{"compound": "trigonal Ti2NbCu3", "space_group": "P3m1", "system": "under 15 GPa pressure", "method": "DFT (PBEsol)", "lattice constant a [Å]": 2.615, "c-axis length [Å]": 13.19, "ρ [g/cc]": 8.062, "mean nearest-neighbor separation [Å]": 2.566}
{"compound": "orthorhombic Mn5AgF12", "space_group": "Cmmm", "method": "PBE+U", "lattice constant a [Å]": 7.030, "b-axis lattice constant [Å]": 7.072, "c-axis length [Å]": 10.11}
{"compound": "rhombohedral VHfCN", "space_group": "R3m", "system": "-1.5% equibiaxial strain in (0001)", "method": "DFT (PBEsol)", "lattice constant a [Å]": 3.030, "c-axis length [Å]": 15.08, "ρ [g/cc]": 10.61, "mean nearest-neighbor separation [Å]": 2.120, "shortest Hf nearest-neighbour distance [Å]": 2.207, "distance from hafnium to the furthest atom in its first coordination sphere [Å]": 2.213}
{"compound": "trigonal YSc2In3N6", "space_group": "P3m1", "system": "+2% equibiaxial strain in (0001)", "method": "DFT (PBEsol)", "lattice constant a [Å]": 3.361, "c-axis length [Å]": 15.62, "ρ [g/cc]": 6.597, "mean nearest-neighbor separation [Å]": 2.327, "shortest Sc nearest-neighbour distance [Å]": 2.280, "distance from scandium to the furthest atom in its first coordination sphere [Å]": 2.315}
{"compound": "monoclinic ordered InP0.5As0.5", "space_group": "Pm", "system": "+0.5% equibiaxial strain in (001)", "method": "DFT (PBEsol)", "lattice constant a [Å]": 7.364, "b-axis lattice constant [Å]": 4.252, "c-axis length [Å]": 10.34, "ρ [g/cc]": 5.164, "mean nearest-neighbor separation [Å]": 2.579, "shortest In nearest-neighbour distance [Å]": 2.550}
{"compound": "tetragonal ordered Sc0.5Ga0.5N", "space_group": "P4/mmm", "method": "DFT (PBE)", "lattice constant a [Å]": 3.120, "c-axis length [Å]": 4.451, "ρ [g/cc]": 5.467, "mean nearest-neighbor separation [Å]": 2.206}
{"compound": "rhombohedral Sr3LaFeO6", "space_group": "R-3c", "method": "PBE+U", "lattice constant a [Å]": 9.925, "c-axis length [Å]": 11.88}
{"compound": "trigonal HfZr2N3", "space_group": "P-3m1", "system": "-1% equibiaxial strain in (0001)", "method": "DFT (PBE)", "lattice constant a [Å]": 3.201, "c-axis length [Å]": 16.03, "ρ [g/cc]": 9.407, "mean nearest-neighbor separation [Å]": 2.265, "shortest Hf nearest-neighbour distance [Å]": 2.240, "distance from hafnium to the furthest atom in its first coordination sphere [Å]": 2.247}
{"compound": "monoclinic BaPCl", "space_group": "Cc", "system": "-3% equibiaxial strain in (001)", "method": "r2SCAN meta-GGA", "lattice constant a [Å]": 9.166, "b-axis lattice constant [Å]": 4.694, "c-axis length [Å]": 9.420, "ρ [g/cc]": 3.742, "mean nearest-neighbor separation [Å]": 2.552, "shortest Cl nearest-neighbour distance [Å]": 2.245}
{"compound": "orthorhombic ZrSi2O6", "space_group": "C222", "system": "under 2 GPa pressure", "method": "DFT (PBEsol)", "lattice constant a [Å]": 5.153, "b-axis lattice constant [Å]": 9.818, "c-axis length [Å]": 5.975, "ρ [g/cc]": 2.674, "mean nearest-neighbor separation [Å]": 1.651, "avg. NN distance at the Zr site (4 neighbors) [Å]": 1.938}
{"compound": "cubic lanthanum orthoferrite", "space_group": "Pm-3m", "system": "under 5 GPa pressure", "method": "DFT (PBE)", "remark": "doubtful: the k-mesh, or the interpolation on it, may be too coarse", "lattice constant a [Å]": 3.836, "ρ [g/cc]": 7.143, "mean nearest-neighbor separation [Å]": 2.077, "shortest O nearest-neighbour distance [Å]": 1.918, "distance from oxygen to the furthest atom in its first coordination sphere [Å]": 1.918, "volumetric strain [%]": -3.398, "experimental value": "LaFeO3 (orthorhombic perovskite, Pbnm setting, Pnma) at ambient pressure: density 6.656 g/cm³ (X-ray density)"}
{"compound": "rhombohedral CuInO3", "space_group": "R3m", "method": "DFT (PBEsol)", "lattice constant a [Å]": 3.400, "c-axis length [Å]": 16.96, "ρ [g/cc]": 6.639, "mean nearest-neighbor separation [Å]": 1.940, "shortest In nearest-neighbour distance [Å]": 2.156, "distance from indium to the furthest atom in its first coordination sphere [Å]": 2.223}
{"compound": "orthorhombic GdAuAgIn4", "space_group": "Pnma", "method": "PBE+U", "lattice constant a [Å]": 18.65, "b-axis lattice constant [Å]": 4.628, "c-axis length [Å]": 7.702}
{"compound": "rhombohedral MnAl2Pb3", "space_group": "R-3c", "method": "DFT (PBE)", "lattice constant a [Å]": 5.907, "c-axis length [Å]": 29.51}
{"compound": "trigonal In4Al2P3Sb3", "space_group": "P3m1", "system": "+0.75% [0001] uniaxial strain", "method": "DFT (PBEsol)", "lattice constant a [Å]": 4.292, "c-axis length [Å]": 21.24, "ρ [g/cc]": 4.761, "mean nearest-neighbor separation [Å]": 2.570, "shortest P nearest-neighbour distance [Å]": 2.368, "distance from phosphorus to the furthest atom in its first coordination sphere [Å]": 2.603}
{"compound": "Ta6CAsN4", "space_group": "Pm", "system": "+2% uniaxial strain along [100]", "method": "DFT (PBE)", "lattice constant a [Å]": 5.557, "b-axis lattice constant [Å]": 5.995, "c-axis length [Å]": 5.460, "ρ [g/cc]": 13.00, "mean nearest-neighbor separation [Å]": 2.131, "shortest Ta nearest-neighbour distance [Å]": 2.030}
{"compound": "perovskite potassium magnesium trifluoride", "method": "DFT (PBEsol)", "lattice constant a [Å]": 3.986, "ρ [g/cc]": 3.158, "mean nearest-neighbor separation [Å]": 2.158, "shortest Mg nearest-neighbour distance [Å]": 1.993, "distance from magnesium to the furthest atom in its first coordination sphere [Å]": 1.993, "experimental value": "a = 4.01 Å (perovskite, cubic perovskite cell), density 3.2 g/cm³"}
{"compound": "monoclinic ordered Ge0.5Si2.5N4", "space_group": "Pm", "system": "+0.8% equibiaxial strain in (010)", "method": "DFT-LDA", "lattice constant a [Å]": 7.701, "b-axis lattice constant [Å]": 2.915, "c-axis length [Å]": 7.724, "ρ [g/cc]": 3.588, "mean nearest-neighbor separation [Å]": 1.741, "shortest Ge nearest-neighbour distance [Å]": 1.796}
{"compound": "tetragonal ordered PbZr0.5Ti0.5O3", "space_group": "P4/mmm", "system": "initial structure: P4/mmm", "method": "r2SCAN meta-GGA", "lattice constant a [Å]": 5.705, "c-axis length [Å]": 4.076, "ρ [g/cc]": 8.129, "mean nearest-neighbor separation [Å]": 2.156, "shortest distance between lead and a neighbouring atom [Å]": 2.853}
{"compound": "LiBiHf2O6", "space_group": "P4/mmm", "method": "DFT (PBE)", "lattice constant a [Å]": 4.094, "c-axis length [Å]": 8.270, "ρ [g/cc]": 8.014, "mean nearest-neighbor separation [Å]": 2.211}
{"compound": "GaAl2", "space_group": "P-3m1", "system": "+1.2% biaxial strain in the (0001) plane", "method": "DFT (PBEsol)", "lattice constant a [Å]": 2.898, "ρ [g/cc]": 4.080, "mean nearest-neighbor separation [Å]": 2.838}
{"compound": "orthorhombic PbGeSSe", "space_group": "Pmc2_1", "system": "-1% equibiaxial strain in (010)", "method": "DFT (PBEsol)", "lattice constant a [Å]": 3.976, "b-axis lattice constant [Å]": 4.212, "c-axis length [Å]": 11.12, "ρ [g/cc]": 6.973, "mean nearest-neighbor separation [Å]": 2.524, "shortest Pb nearest-neighbour distance [Å]": 2.828}
{"compound": "orthorhombic Eu2Rh3Pb5", "space_group": "Cmc2_1", "method": "PBE+U", "lattice constant a [Å]": 4.669, "b-axis lattice constant [Å]": 27.86, "c-axis length [Å]": 7.585}
{"compound": "hexagonal NbSiC2", "space_group": "P6_3mc", "method": "DFT (PBE)", "lattice constant a [Å]": 3.209, "c-axis length [Å]": 11.13, "ρ [g/cc]": 4.850, "mean nearest-neighbor separation [Å]": 1.969}
{"compound": "triclinic MnReS4", "space_group": "P-1", "system": "-2.25% [001] uniaxial strain", "method": "PBE+D3(BJ)", "lattice constant a [Å]": 6.208, "b-axis lattice constant [Å]": 6.207, "c-axis length [Å]": 6.190, "ρ [g/cc]": 6.149, "mean nearest-neighbor separation [Å]": 2.280, "shortest S nearest-neighbour distance [Å]": 2.230}
{"compound": "rhombohedral BiSbTe3", "space_group": "R3m", "system": "+1.5% [1-100] uniaxial strain", "method": "PBE+D3(BJ)", "lattice constant a [Å]": 4.367, "c-axis length [Å]": 29.78, "ρ [g/cc]": 7.295, "mean nearest-neighbor separation [Å]": 3.060, "shortest Te nearest-neighbour distance [Å]": 3.009, "distance from tellurium to the furthest atom in its first coordination sphere [Å]": 3.235}
{"compound": "orthorhombic Ta2F", "space_group": "Fmmm", "method": "DFT (PBEsol)", "lattice constant a [Å]": 3.328, "b-axis lattice constant [Å]": 4.319, "c-axis length [Å]": 13.10, "ρ [g/cc]": 13.44, "mean nearest-neighbor separation [Å]": 2.064}
{"compound": "beta-indium(II) selenide", "system": "under 2 GPa pressure", "method": "PBE+D3(BJ)", "lattice constant a [Å]": 3.955, "c-axis length [Å]": 16.27, "ρ [g/cc]": 5.839, "mean nearest-neighbor separation [Å]": 2.631, "shortest Se nearest-neighbour distance [Å]": 2.631, "distance from selenium to the furthest atom in its first coordination sphere [Å]": 2.631, "experimental value": "InSe (hexagonal, P63/mmc) at ambient pressure: density 5.55 g/cm³; InSe (β, P63/mmc) at ambient pressure: a = 4, c = 16.62 Å (exfoliated flakes, X-ray diffraction)"}
{"compound": "Ag2CuPb", "space_group": "P-6m2", "system": "at 4 GPa", "method": "r2SCAN meta-GGA", "lattice constant a [Å]": 3.120, "c-axis length [Å]": 17.53, "ρ [g/cc]": 10.93, "mean nearest-neighbor separation [Å]": 2.754, "avg. NN distance at the Pb site (12 neighbors) [Å]": 3.041}
{"compound": "trigonal ordered ZnS0.875Te0.125", "space_group": "P3m1", "system": "+1.2% [11-20] uniaxial strain", "method": "DFT (PBEsol)", "lattice constant a [Å]": 3.849, "c-axis length [Å]": 25.16, "ρ [g/cc]": 4.466, "mean nearest-neighbor separation [Å]": 2.336, "shortest Zn nearest-neighbour distance [Å]": 2.293, "distance from zinc to the furthest atom in its first coordination sphere [Å]": 2.613}
{"compound": "PbCaFeTaO6", "space_group": "F-43m", "method": "DFT (PBE)", "remark": "doubtful", "lattice constant a [Å]": 7.820, "mean nearest-neighbor separation [Å]": 2.096, "shortest O nearest-neighbour distance [Å]": 1.920, "distance from oxygen to the furthest atom in its first coordination sphere [Å]": 1.990}
{"compound": "baddeleyite-type hafnium dioxide", "system": "under 6 GPa pressure", "method": "DFT (PBEsol)", "lattice constant a [Å]": 5.003, "b-axis lattice constant [Å]": 5.153, "c-axis length [Å]": 5.138, "ρ [g/cc]": 10.68, "mean nearest-neighbor separation [Å]": 2.049, "shortest O nearest-neighbour distance [Å]": 2.020, "experimental value": "HfO2 (P21/c): a = 5.116, b = 5.172, c = 5.295 Å (on the paper's own axes); HfO2 (monoclinic, P21/c) at ambient pressure: density 10.3 g/cm³ (powder)"}